First-principles data

r²SCAN predicts that beta-PbO2 (space group P42/mnm) has a density of 9.39 g/cm³, an energy above competing phases of -45 meV/atom, a cohesive energy of 3.80 eV/atom and a states at Fermi level of 0.04 per eV per atom. In the lab, PbO2 (P42/mnm) shows a density of 9.38 g/cm³ (given as specific gravity) and a cohesive energy of 3.358 eV per atom (rutile).

HSE predicts that MgPdI₆ (space group P312) has a computed band gap of 1.05 eV.

r²SCAN gives claudetite II (arsenious oxide) a volume of 16.3 Å³/atom. Experiment gives As2O3 (P21/c) a volume of 16.25 Å³/atom (100 K, diffraction).

r²SCAN gives BaPdIn2 (space group Cmcm) a density of 7.19 g/cm³, an energy above competing phases of -15 meV/atom, a cohesive energy of 3.42 eV/atom and a states at Fermi level of 0.43 per eV per atom.

HSE gives PbTiO3 (space group Cmcm) a formation energy of -2.22 eV/atom. Experiment gives PbTiO3 (P4mm) a formation enthalpy of -1194 kJ/mol (298 K, Kubaschewski's thermochemical tables).

GGA-PBEsol predicts that BaAl₂O(BO₃)₂ (space group R32) (remark: without LO-TO splitting) has a highest zone-center phonon of 1275 cm-1.

r2SCAN+rVV10, harmonic predicts that LiHg₂InTe₄ (space group I4̄2m) has a lowest optical phonon at Γ (negative if imaginary) by r2SCAN of 23 cm⁻¹, a highest phonon at Γ without the LO shift by r2SCAN of 325 cm⁻¹, a lowest phonon among the waves that double the cell (negative if imaginary) by r2SCAN of 14 cm⁻¹, a most imaginary phonon (negative, or 0 if there is none) by r2SCAN of 0 cm⁻¹, a top of the phonon spectrum by r2SCAN of 329 cm⁻¹ and a mean phonon frequency by r2SCAN of 119 cm⁻¹.

optB86b-vdW gives demicheleite-(Cl) (BiSCl) (space group Pnma) a density of 5.96 g/cm³ and an energy above competing phases of -37 meV/atom. Experiment gives it a density of 6.04 g/cm³ (298 K, X-ray).

r2SCAN+rVV10 predicts that Tl₂Se₄Cl (space group C2) has a formation energy of -0.40 eV/atom.

r²SCAN predicts that Lu2Pt (space group I4/mmm) has a magnetic moment of 0.00 μB/atom.

r2SCAN, Reuss's bound at 300 K gives epsilon-Ag3Sn (space group Pmmn) a Reuss bulk modulus at 300 K by r2SCAN of 78.6 GPa.

GGA-PBEsol predicts that iron pyrite (ferrous disulfide) has a density of 5.28 g/cm³. In experiments on it, the density is 5.02 g/cm³ (pyrite, specific gravity).

r²SCAN gives RuP₈ (space group C2/m) a computed band gap of 0.00 eV.

r2SCAN+rVV10 gives CsPbSb (space group Imm2) a volume of 40.8 Å³/atom.

GGA-PBEsol gives TiTe (titanium(II) telluride) (space group P4/nmm) a volume of 21.4 Å³/atom. As measured, TiTe (P63/mmc) has a volume of 20.34 Å³/atom (diffraction).

r2SCAN+D4 predicts that ScF3 (space group Pm-3m) has a volume of 16.3 Å³/atom. In the lab, it shows a volume of 16.15 Å³/atom (300 K, diffraction).

r²SCAN predicts that SrCu₄P₂ (space group R3̄m) has a density of 6.13 g/cm³, an energy above competing phases of 12 meV/atom, a cohesive energy of 3.91 eV/atom and a states at Fermi level of 0.23 per eV per atom.

r2SCAN+rVV10 gives BaCaNH (space group R-3m) a formation energy of -0.83 eV/atom.

r²SCAN predicts that K₂Mg(TeO₃)₂ (space group R3̄m) has a formation energy of -1.73 eV/atom.

r2SCAN+rVV10 gives Ge₂SiH (space group R3̄m) an electron effective mass of 0.14 m_e.

r²SCAN predicts that Zn₈Al (space group R3̄m) has a formation energy of 0.02 eV/atom.

r2SCAN, from the optical spectrum predicts that BaMgTa₂O₆ (space group Fm3̄m) has a plasma energy of the free electrons of 5.03 eV.

r2SCAN+rVV10 predicts that ScTaS₄ (space group P2/c) has a density of 4.60 g/cm³, an energy above competing phases of 1 meV/atom and a cohesive energy of 5.69 eV/atom.

r²SCAN predicts that Pr₂PbN (space group P6₃/mmc) has a density of 8.43 g/cm³, an energy above competing phases of 50 meV/atom and a states at Fermi level of 0.31 per eV per atom.

r²SCAN gives MgWP₂ (space group P6₃/mmc) a magnetic moment of 0.00 μB/atom.

HSE predicts that CaHBr (space group P4/nmm) has a computed band gap of 5.19 eV.

r2SCAN with independent particles and HSE06's gap predicts that ordered Rb₀.₅K₀.₅Br₃ (space group P2/m) has an electronic permittivity by independent particles of 3.89, a Abbe number of 9.0, a spread of the onset of absorption between polarisations of 0.59 eV and an absorption coefficient at 589 nm of 0.00 per μm.

r²SCAN predicts that NiSiS (space group Pca2₁) has a static dielectric constant of 25.6.

r²SCAN predicts that CaPb₂Br₆ (space group P6̄2m) has a formation energy of -1.43 eV/atom.

HSE predicts that RbKCoH5 (space group Imma) has a computed least direct gap of 3.16 eV.

r2SCAN+rVV10 predicts that PdTa₂S₆ (space group C2/m) has a density of 6.25 g/cm³, an energy above competing phases of -29 meV/atom, a cohesive energy of 5.38 eV/atom and a states at Fermi level of 0.07 per eV per atom.

r2SCAN+rVV10 predicts that BaMgHg₂ (space group P4/mmm) has a volume of 26.6 Å³/atom.